We ran vdW-DF on TaP2 (Immm) and found that its atomic volume is 16.9 A^3/atom.

When SrAg (Pm-3m) is calculated with DFT (r2SCAN), the atomic volume is 29.6 A^3/atom. In the lab, SrAg (Pnma) shows a volume of 31.64 Å³/atom (diffraction).